- LiNbO3-type InFeO3: r2SCAN+U theoretical band gap 2.67 eV
- IrCa2N2 in I4/mmm, tetragonal: r²SCAN net moment 0.00 μB/atom
- SrSbF5 in Pbcm, orthorhombic: r2SCAN+rVV10 density 4.79 g/cm³, energy above competing phases -38 meV/atom, cohesive energy 4.62 eV/atom
- MgLa2O4(001) surface in Cmce, orthorhombic: r²SCAN surface energy 1.11 J/m2
- CoNb4Si in P4/mcc, tetragonal: r²SCAN net moment 0.00 μB/atom
- monoclinic BiLaOS2(001) surface: r2SCAN+rVV10 surface energy 0.27 J/m2
- Al2SiTe in I-42d, tetragonal: r2SCAN+rVV10 density 3.32 g/cm³, energy above competing phases 41 meV/atom, cohesive energy 3.88 eV/atom
- Fe2Ta in P63/mmc, hexagonal: r²SCAN energy of formation -0.08 eV/atom; vs lab value: formation enthalpy = -57.8 kJ/mol, or -0.2 eV/atom
- MgF2 in Pbcn: r²SCAN shear modulus 53 GPa, Young's modulus 136 GPa; vs lab value: MgF2 (P42/mnm): Young's modulus = 115 GPa; MgF2 (tetragonal, P42/mnm): shear modulus = 54.66 GPa
- ordered Hf0.8Ti0.2C in I4/m, tetragonal: r²SCAN bulk modulus 246 GPa
- chalcopyrite GaAgS2 in I-42d, tetragonal: HSE06+D3 theoretical band gap 2.36 eV; vs lab value: band gap = 2.7 eV (77 K, photoluminescence excitation)
- Al16Pd7Zr6 in Fm-3m, cubic: r²SCAN net moment 0.00 μB/atom
- CoPrB in P4/nmm, tetragonal: r2SCAN+rVV10 bulk modulus 68 GPa
- CoV in Pm-3m, cubic: r²SCAN shear modulus 106 GPa, Young's modulus 271 GPa
- PtCs2H6 in Fm-3m, cubic: r²SCAN energy to give off H2 0.87 eV per molecule, mass that the first step gives off as H2 0.43 %
- V3Zn2O8 in P63mc, hexagonal: r2SCAN+U (remark: the magnetic order is undecided) net moment 0.23 μB/atom
- RhCa in Cmcm, orthorhombic, element: Rh: r2SCAN, with a core hole mean Rh 3d5/2 binding energy with a core hole 306.25 eV, range of the Rh 3d5/2 binding energies over the sites 0.05 eV
- ScTaC in P-3m1: r²SCAN bulk modulus 146 GPa
- Cu2FeO5B in P21/c, monoclinic: r2SCAN+U gain of the lowest order found, collinear or not, over the try's own 0.0 meV per magnetic atom, gain of a non-collinear order with the crystal held 0.0 meV per magnetic atom, gain of a non-collinear order over the lowest collinear one 0.0 meV per magnetic atom, gain of a non-coplanar order over the lowest flat or collinear one 0.0 meV per magnetic atom, lead of the lowest order, collinear or not, over parallel spins 51 meV per magnetic atom, magnetisation with spins free to turn 0.00 T
- Ge3As2Se6 in R-3m: vdW-DF-cx density 5.74 g/cm³, energy above competing phases 5 meV/atom
- CaAl2As2O7 in R32: diffusion Monte Carlo on cohesion (with LDA's fixed nodes) cohesive energy by diffusion Monte Carlo 5.37 eV per atom
- LaCF in C2/m, monoclinic: r2SCAN+rVV10 bulk modulus 96 GPa
- NiCaNaH6 in F-43m, cubic: r²SCAN (remark: the crystal is unstable) energy to give off H2 0.25 eV per molecule
- K2Ca3I8 in C2/m, start: HSE06: G0W0@HSE06 least direct gap by G0W0 from HSE06 6.71 eV, excess of the least direct gap over the band gap by G0W0 from HSE06 0.04 eV